Computed values

[HSE06] tetragonal ordered Mg0.5Zn0.5O in I41/amd: calculated least direct gap = 4.88 eV, density = 5.31 g/cm³, energy above competing phases = 61 meV/atom; vs experimental value: Mg0.5Zn0.5O (alloy, P63mc): band gap = 4.5 eV (film)